{"formula": "Ga8RuCo5Fe2", "sg": "I4/mmm", "xc": "DFT-r2SCAN", "volume per atom [Å³/atom]": 12.2}
{"formula": "TiZr7O4", "sg": "P3m1", "xc": "DFT-r2SCAN", "volume per atom [Å³/atom]": 15.6}
{"formula": "Hg2SO4", "sg": "P2/c", "xc": "MACE-MPA-0+D3(BJ) (machine-learned potential)", "volume per atom [Å³/atom]": 17.3, "experimental value": "volume = 16.61 Å³/atom (diffraction)"}
{"formula": "NbGdO4", "sg": "I4_1/amd", "xc": "DFT-r2SCAN", "volume per atom [Å³/atom]": 15.0}
{"formula": "Au2Rh3IrLa4", "sg": "Cm", "xc": "DFT-r2SCAN", "volume per atom [Å³/atom]": 23.2}
{"formula": "Cu3Pt2Ba", "sg": "P6/mmm", "xc": "PET-OMAD-S (machine-learned potential)", "volume per atom [Å³/atom]": 17.4}
{"formula": "GaIn2BSb4", "sg": "Pm", "xc": "DFT-PBEsol", "volume per atom [Å³/atom]": 28.4}
{"formula": "Al2HgTe2Se2", "sg": "P1", "xc": "PET-OMAD-S (machine-learned potential)", "volume per atom [Å³/atom]": 28.6}
{"formula": "GaAlAg6Mg8", "sg": "I4/mmm", "xc": "r²SCAN+rVV10", "volume per atom [Å³/atom]": 18.0}
{"formula": "SrMgPd2Hg", "sg": "F222", "xc": "DFT-PBEsol", "volume per atom [Å³/atom]": 21.7}
{"formula": "Pd2HfZr", "sg": "Cmmm", "xc": "PET-MAD-S 1.6 (machine-learned potential)", "volume per atom [Å³/atom]": 18.5}
{"formula": "Ca2AgIn", "sg": "Fm-3m", "xc": "DFT-r2SCAN", "volume per atom [Å³/atom]": 26.8}
{"formula": "K2CuNbS4", "sg": "Fddd", "xc": "DFT-r2SCAN", "volume per atom [Å³/atom]": 26.5, "experimental value": "volume = 26.50 Å³/atom (diffraction)"}
{"formula": "InAl3Zn4Rh4Ir4", "sg": "P-42m", "xc": "MACE-MPA-0 (machine-learned potential)", "volume per atom [Å³/atom]": 14.2}
{"formula": "Ga2AlAsTe3", "sg": "Cm", "xc": "DFT-HSE06", "volume per atom [Å³/atom]": 28.8}
{"formula": "Hf2TaS4Te2", "sg": "Cm", "xc": "optB88-vdW", "volume per atom [Å³/atom]": 24.3}
{"formula": "HfCrAuSi2", "sg": "I-4m2", "xc": "PET-OMat-S (machine-learned potential)", "volume per atom [Å³/atom]": 16.0}
{"formula": "Ga5Ir2Ba", "sg": "C2/m", "xc": "DFT-r2SCAN", "volume per atom [Å³/atom]": 20.5}
{"formula": "SnCdPb3Te5", "sg": "Cm", "xc": "DFT-PBEsol", "remark": "doubtful: it relaxed to a cell whose proportions differ from the given one's by over 8%", "volume per atom [Å³/atom]": 31.6}
{"formula": "Ti3RhIr8", "sg": "P2/m", "xc": "DFT-HSE06", "volume per atom [Å³/atom]": 14.1}
{"formula": "Pt2PdCoSe6", "sg": "R-3", "xc": "OFR2", "volume per atom [Å³/atom]": 19.8}
{"formula": "SnFeRuZr", "sg": "F-43m", "xc": "DFT-r2SCAN", "volume per atom [Å³/atom]": 15.9}
{"formula": "Sn2Ge6S4Te3Se", "sg": "Cm", "xc": "PET-OMat-S (machine-learned potential)", "volume per atom [Å³/atom]": 25.4}
{"formula": "TaW2S3Se3", "sg": "Cm", "xc": "r²SCAN+D3(BJ)", "volume per atom [Å³/atom]": 19.5}
{"formula": "MgO", "sg": "Fm-3m", "xc": "mBEEF", "volume per atom [Å³/atom]": 9.2, "experimental value": "volume = 9.35 Å³/atom (300 K, diffraction)"}
{"formula": "ZnAlMn2", "sg": "P4/mmm", "xc": "DFT-PBEsol", "volume per atom [Å³/atom]": 12.7}
{"formula": "NbZr4N4", "sg": "I4/m", "xc": "DFT-r2SCAN", "volume per atom [Å³/atom]": 13.0}
{"formula": "Mg3La3Pt2Pd", "sg": "P-62m", "xc": "DFT-PBEsol", "volume per atom [Å³/atom]": 22.9}
{"formula": "Pt5V3", "sg": "Amm2", "xc": "DFT-PBEsol", "volume per atom [Å³/atom]": 14.1}
{"formula": "CaMgYZn", "sg": "P4mm", "xc": "PET-OMAD-S (machine-learned potential)", "volume per atom [Å³/atom]": 25.3}
{"formula": "Cr4Fe8AlGa3", "sg": "P-43m", "xc": "DFT-PBEsol", "remark": "doubtful", "volume per atom [Å³/atom]": 11.6}
{"formula": "La2Cu2AlGa5", "sg": "Amm2", "xc": "MACE-MPA-0 (machine-learned potential)", "volume per atom [Å³/atom]": 19.7}